First-principles data

- HfZr2TiO8 [I-4], Lu substituting for Zr (8-fold site), 25% Lu: DFT (r2SCAN) maximum local spin moment 0.169 μB
- HfVS4 [Pc]: mBJ maximum local spin moment 1.051 μB
- WVSe4, sheet: DFT (PBEsol) maximum local spin moment 0.435 μB
- MnSO4 [Cmcm]: DFT (PBEsol) maximum local spin moment 4.446 μB; vs experiment: ordered moment = 4.8 μB (for Mn, 4.2 K, neutron powder diffraction)
- Rb2KCrF6 [Fm-3m], (110) slab, 12.7-Å-thick slab: PW91 maximum local spin moment 2.770 μB
- perovskite YTiO3 [Pnma]: r2SCAN+rVV10 maximum local spin moment 0.661 μB; vs experiment: ordered moment = 0.77 μB (powder, for Ti, low temperature, neutron diffraction)
- CdTe, Sb replacing Cd, 1 in every 16 substituted: DFT (PBEsol) maximum local spin moment 0.172 μB
- ordered SrHf0.5Ti0.5O3 [I4/m], In replacing Ti, 1 in every 4 substituted: DFT (PBEsol) maximum local spin moment 0.090 μB
- ScAl2N3 [P-3m1], neutral H interstitial, 36-atom cell: DFT (r2SCAN) maximum local spin moment 0.166 μB
- BiSbSeTe2 [Cm], neutral Sb monovacancy (site 1 of 2), 30 atoms per supercell: rev-vdW-DF2 maximum local spin moment 0.100 μB
- Li2VAlO4, (100) film, about 10 Å thick (on the ordered crystal's own axes): DFT (PBEsol) maximum local spin moment 1.387 μB
- La3GdPt4Bi4 [P-43m]: PW91+U maximum local spin moment 6.904 μB